Experiment gives unstrained SiC (4H, P63mc) a hole mass of 1 m_e (density-of-states). With GFN1-xTB (tight binding), we obtain for 4H-carborundum ((10-10) biaxial strain, ε∥ = -1.5%, ε⊥ = 0) a directionally averaged hole effective mass (harmonic mean) of 1.060 mₑ, a strain energy of 8.347 meV/atom and an average in-plane stress (tensile positive) of -8.137 GPa.
With LDA, we obtain for SnGeO4 (#65) a lowest ω_opt(Γ) (< 0 if imaginary) of 127.6 cm⁻¹.
Experimentally, unstrained RuAl (Pm-3m) has a Poisson's ratio of 0.28 (polycrystal, experimental column of Table 8). With LDA, we obtain for RuAl (ruthenium monoaluminide) (#198) (same cell size and shape as RuSi) a Poisson's ratio from the Hill-averaged bulk and shear moduli of 0.338, an aggregate compressional wave velocity VP of 6.965 km/s, a transverse wave speed cT in a polycrystalline solid of 3.444 km/s and a Debye temperature from elastic wave velocities of 492.7 K.
When unstrained HfO2 (P21/c) is measured, the volume is 11.53 Å³/atom (diffraction). Calculations on cotunnite hafnium(IV) oxide (biaxially strained by -0.75% in the (100) plane) with PET-MAD-S 1.6 (machine-learned potential) yield a V/N of 9.8 Å³/atom.
With HSE06@PBE, we obtain for a two-dimensional (2D) nanosheet of GeTe (germanium(II) telluride) (under an in-plane biaxial strain of -3%) an electron affinity (EA) of 3.34 eV.
Experimentally, ScN (Fm-3m) has a bulk modulus of 221 GPa (powder, synchrotron XRD in a diamond anvil cell to 53.9 GPa). Calculations on B1 scandium(III) nitride with r2SCAN yield a bulk elastic modulus of 213 GPa.
Calculations on SnSi2 (#225) with GFN1-xTB (tight binding) yield a ΔE relative to C2/m of 772.7 meV/atom.
With PBEsol, we obtain for InScZnO4 (#160) (+3% strain along [1-100], no Poisson relaxation) a computed lowest direct bandgap of 1.671 eV.
With PBE, we obtain for LiCuHgI4 (P222) (remark: doubtful) an electron band mass of 0.28 mₑ.
Calculations on GaAl5P3Sb3 (#8) (-2% strain applied along the [010] axis) with LDA yield a strain energy of 2.990 meV/atom and a σ_uniaxial (tensile > 0) of -2.000 GPa.
In experiments on GaP0.5As0.5 (alloy, F-43m), the smallest direct gap is 2.04 eV (polycrystal, 1e+17 carriers per cm³, 300 K, electroreflectance). Calculations on CuPt-ordered Ga2PAs (#160) (biaxially strained by +2% in the (0001) plane) with GW (G₀W₀@PBE) yield a computed lowest direct bandgap of 1.411 eV.
Calculations on Sr2ZrSnO6 (I4/m) (-0.8% biaxial strain in the (100) plane) with HSE06@PBE yield a computed Eg of 6.14 eV.
With PBE, we obtain for La3VIn4 (#63) a lattice parameter a of 10.31 Å, a length of lattice vector b of 8.193 Å and a length of lattice vector c of 10.93 Å.
With LDA, we obtain for Cd2STe (#115) (biaxially strained by +1.5% in the (110) plane) (remark: without LO-TO splitting) a highest phonon wavenumber at q = 0 (without LO–TO splitting) of 267 cm⁻¹.
With PBE, we obtain for L12 Ag3In (pressure: 20 GPa) (remark: doubtful) a density of electronic states g(E) within roughly 0.2 eV on either side of the Fermi level of 0.266 states/eV per atom.
Calculations on CuO (copper monoxide) (#136) with LDA yield a computed Eg of 0.00 eV.